Simulation summary

compound	space group	system	functional	remark	result	expt.
FePdNi	Imm2	-	MACE-MPA-0 (machine-learned potential)	-	shear modulus (Hill average) 67.95 GPa; Young's modulus (Hill average) 180.1 GPa; Poisson's ratio (Hill average) 0.325; longitudinal speed of sound in a polycrystal 5.288 km/s; transverse speed of sound in a polycrystal 2.691 km/s; elastic Debye temperature 381.5 K	-
Co3Ag3Sb2	P4mm	-	PET-OMat-S (machine-learned potential)	-	lowest optical phonon at the zone centre (negative if imaginary) 43.82 cm⁻¹	-
Ti2Ni	Fd-3m	external pressure of 3 GPa	PBEsol	doubtful: the cell may not be fully relaxed	volume 14.1 Å³/atom	Ti2Ni (Fd-3m) at ambient pressure: volume 14.94 Å³/atom (diffraction)
Cs3Mg2MnF9	P63/mmc	-	r2SCAN	-	net magnetic moment 0.33 μB/atom	-
Cd4HgS5	Imm2	+3% biaxial strain in the (001) plane, other dimensions held	PET-MAD-S 1.6+D3(BJ) (machine-learned potential)	-	lowest optical phonon at the zone centre (negative if imaginary) 26.51 cm⁻¹	-
ZnNiB	Pmn21	-	PBEsol	-	calculated band gap 0.00 eV	-
InAlPSb	Pmm2	-	PET-MAD-S 1.6 (machine-learned potential)	-	elastic Debye temperature 275.6 K	-
NbSiC2	P3m1	+2% biaxial (0001) strain at constant perpendicular cell length	LAK	-	density of states within about 0.2 eV of the Fermi level 0.287 states/eV per atom	-
Ga3AlN3As	P3m1	-	MACE-MPA-0 (machine-learned potential)	-	volume 13.7 Å³/atom	-
Na3ScAs2	Cmmm	external pressure of 2 GPa	r2SCAN	-	density of states within about 0.2 eV of the Fermi level 0.282 states/eV per atom	-
CsCl-type AuCd	-	(001) plane strained biaxially by +1.6%	PBEsol	-	density 14.04 g/cm³; mean distance to the nearest neighbour 2.876 Å; shortest distance from Cd to its first shell of neighbours 2.876 Å; longest distance from Cd to its first shell of neighbours 2.876 Å; strain normal to the (001) plane -3.138 %	unstrained AuCd (trigonal, P31m): density 14.02 g/cm³ (298 K, X-ray density, X-ray diffraction)
NaSn3	Pm-3m	uniaxially strained by -2.4% along [001]	MACE-MPA-0 (machine-learned potential)	-	volume 26.4 Å³/atom	-
Si2GeN4	P21/m	-	PET-OMat-S+D3(BJ) (machine-learned potential)	-	volume 11.1 Å³/atom	-
IrAs	P63/mmc	-	r2SCAN	-	density 13.38 g/cm³; mean distance to the nearest neighbour 2.557 Å; lattice constant a 3.746 Å; lattice constant c 5.457 Å; mean distance from the Ir site to its 8 nearest neighbours 2.600 Å	-
CrNbS4	P-6m2	(0001) plane strained biaxially by +2.4%	r2SCAN+rVV10	doubtful	density of states within about 0.2 eV of the Fermi level 0.558 states/eV per atom; energy relative to the unstrained cell 15.75 meV/atom; mean in-plane stress, positive in tension 5.527 GPa	-
Ba2ZrTiO6	P4/mmm	-	PET-OMat-S+D3(BJ) (machine-learned potential)	-	volume 13.9 Å³/atom	-
InGaAlN3	P3m1	uniaxially strained by -1.2% along [0001]	GLLB-SC	-	calculated band gap 1.90 eV	-
rock-salt BP	-	-	SevenNet-l3i5 (machine-learned potential)	-	shear modulus (Hill average) 89.45 GPa; Young's modulus (Hill average) 201.2 GPa; elastic constant C11 226.3 GPa; elastic constant C12 20.80 GPa; elastic constant C44 81.55 GPa	BP (F-43m): shear modulus 136 GPa, Young's modulus 362 GPa (polycrystal, nanoindentation)
LaNiZnSi	Cmmm	-	PW91	doubtful: it includes the strain energy of another functional's geometry	formation energy -0.59 eV/atom	-
SnSSe	R3m	-	optB88-vdW	-	density of states within about 0.2 eV of the Fermi level 0.409 states/eV per atom; mean Fermi velocity 5.441 10⁵ m/s; elastic constant C11 84.72 GPa; elastic constant C12 37.29 GPa; elastic constant C13 31.13 GPa; elastic constant C33 73.35 GPa	-
Li3Cd	Fm-3m	uniaxially strained by -0.75% along [111]	PBEsol	-	lattice constant a 6.556 Å; density 3.140 g/cm³; mean distance to the nearest neighbour 2.820 Å; shortest distance from Li to its first shell of neighbours 2.819 Å; longest distance from Li to its first shell of neighbours 2.846 Å; mean transverse strain 0.171 %	-
Cs2SnI6	Fm-3m	(110) plane strained biaxially by -0.5%	PBE	-	energy relative to the unstrained cell 0.104 meV/atom; mean in-plane stress, positive in tension -0.069 GPa	-
AlBNP	R3m	-	HSE06@PBE	-	calculated band gap 1.55 eV	-
cubic perovskite PbZrO3	-	-	PBE	-	energy relative to the Pnma structure 40.36 meV/atom	-
La2CoVS6	P4/mmm	-	PBEsol	-	volume 18.4 Å³/atom	-
HfTiN	Cmmm	uniaxially strained by -2.4% along [010]	PBEsol	-	calculated band gap 0.00 eV	-
K4ZnP2	R-3m	+4.5% biaxial (0001) strain at constant perpendicular cell length	PBEsol	doubtful	static dielectric constant 10.0	-
Ni3Al4	C2/m	uniaxially strained by -2.4% along [100]	PBE	-	density of states within about 0.2 eV of the Fermi level 0.483 states/eV per atom	-
ZrTi2CrC4	C2/m	(001) plane strained biaxially by +0.5%	PBEsol	-	longest distance from Ti to its first shell of neighbours 2.206 Å; strain normal to the (001) plane -0.292 %	-
AgCu2Ge	Pm	-	r2SCAN	-	shortest distance from Ge to its first shell of neighbours 2.482 Å; longest distance from Ge to its first shell of neighbours 3.128 Å	-
ordered PdGe0.4Si0.6	C2/m	external pressure of 4 GPa	LDA	doubtful: the average over energy may be far from the value at the Fermi level itself, and can even change the other way	density of states within about 0.2 eV of the Fermi level 0.323 states/eV per atom	-
V3Pb2O9	Cc	-	PBE+U	-	lattice constant a 7.781 Å; lattice constant b 16.63 Å; lattice constant c 7.206 Å; β of the conventional cell 119.8 °	-